| formula | symmetry | case | theory | remark | theoretical band gap [eV] | experiment |
|---|---|---|---|---|---|---|
| orthorhombic barium iodide | - | +0.75% strain applied along the [100] axis | PBE+D3(BJ) | - | 3.50 | - |
| cubic thallous iodide | Pm-3m, cubic | - | GW (G₀W₀@PBE) | - | 2.26 | TlI (Cmcm): band gap = 2.79 eV |
| strontium calcium oxide (Sr2CaO3) | P-3m1, trigonal | biaxially strained by +2.4% in the (0001) plane, cell otherwise fixed | revPBE+D3 | - | 3.40 | - |
| indium lithium oxide (InLiO) | P4/mmm, tetragonal | biaxially strained by -1.5% in the (001) plane | LDA+SOC | - | 0.00 | - |
| Cs4GaPCl12 | R-3m, rhombohedral | - | HSE03 | - | 1.74 | - |
| Ge3Si3N8 | P-6, hexagonal | biaxially strained by +3% in the (0001) plane, cell otherwise fixed | PBE0@PBE | - | 4.66 | - |
| rutile TiO2 | P42/mnm | - | HSE06 | - | 3.32 | band gap = 3.0 eV (rutile, bulk) |
| YScAlN3 | P3m1 | +1.6% uniaxial strain along [1-100], other dimensions held | LAK | - | 1.00 | - |
| zinc tin oxide (ZnSn2O3) | - | atomically thin sheet | HSE06 | - | 2.97 | - |
| vanadium ditelluride (VTe2) | - | atomically thin sheet, +2% in-plane biaxial strain | HSE06 | - | 0.00 | - |
| D019 Ti3Ga | P63/mmc, hexagonal | +0.75% strain applied along the [11-20] axis | r2SCAN+rVV10 | - | 0.00 | - |
| KScHf2O6 | Amm2 | - | HSE06+D3(BJ) | - | 5.22 | - |
| K3TaNb2O9 | Amm2 | +4.5% biaxial strain in the (100) plane | PBEsol | - | 2.57 | - |
| Ga2Al4PAs5 | P3m1, trigonal | +3.6% shear deformation between [0001] and [1-100] | PBE+D3(BJ) | - | 1.04 | - |
| magnesium iodide (MgI2) | - | atomically thin sheet, ΔL/L_0 = +1.6% along the in-plane direction orthogonal to a shortest lattice vector, other dimensions clamped | vdW-DF-cx | - | 3.72 | - |
| SrYGaO4 | I4mm | - | HSE06@PBE | doubtful: the pseudopotential, basis or grid may have caused an error | 5.43 | - |
| magnesium cadmium zinc sulfide (MgCd3Zn2S6) | P3m1, trigonal | +1.5% strain along the [1-100] axis, no transverse cell relaxation | HSE06@PBE | - | 2.22 | - |
| K2GeAs2 | Ibam, orthorhombic | - | HSE06@PBE | - | 1.49 | - |
| In2GeHfO7 | Cm, monoclinic | biaxially strained by +1.5% in the (001) plane | HSE06@PBE | - | 4.05 | - |
| bismuth iron tantalum oxide (BiFeTa2O8) | Cm, monoclinic | +1% strain applied along the [010] axis | PBEsol | doubtful: the gap is so narrow that the bands may be crossed or inverted | 0.14 | - |
| Ga4TeSe3 | P3m1, trigonal | +1.2% strain applied along the [11-20] axis | PBE+D3(BJ) | - | 0.41 | - |
| wurtzite HgTe | P63mc | -0.75% biaxial strain in the (11-20) plane | PBE | - | 0.00 | unstrained HgTe (F-43m): band gap = 0 eV (a semimetal, at an unstated temperature) |
| monoclinic zirconium oxide | - | biaxially strained by +1.5% in the (001) plane | HSE06@PBE | - | 5.47 | unstrained ZrO2 (monoclinic, P21/c): band gap = 5.83 eV (direct) |
| ZrGe3O8 | Pm, monoclinic | - | PBE | - | 2.96 | - |
| Ge3Br2I4 | P-3m1, trigonal | biaxially strained by +2% in the (0001) plane, cell otherwise fixed | HSE06@PBE | - | 1.90 | - |
| lead mercury tin telluride (Pb2HgSn2Te5) | P4mm, tetragonal | biaxially strained by +2% in the (001) plane | SCAN | - | 0.00 | - |
| TiMoSe3Te | - | sheet, on the lattice of WMoSe3Te | PBEsol | - | 0.00 | - |
| zirconium hafnium oxide (ZrHf3O8) | Cmmm, orthorhombic | - | PBE | - | 3.74 | - |
| SnSiO4 | P21, monoclinic | - | PBE0@PBE | - | 4.97 | - |
| NiAs2 | C2/c | - | GW (G₀W₀@PBE) | doubtful: the k-points may have missed a band edge, or a crossing of bands | 0.44 | NiAs2 (β, rammelsbergite, marcasite type, Pnnm): band gap = 0.05 eV (ceramic, approximate thermal gap from 400-500 K data, sintered sample, resistivity versus temperature) |
| Ga2InAsSb2 | I-4m2, tetragonal | - | PBE | - | 0.00 | - |
| B4AlNSb4 | R3m, rhombohedral | - | HSE06 | - | 0.00 | - |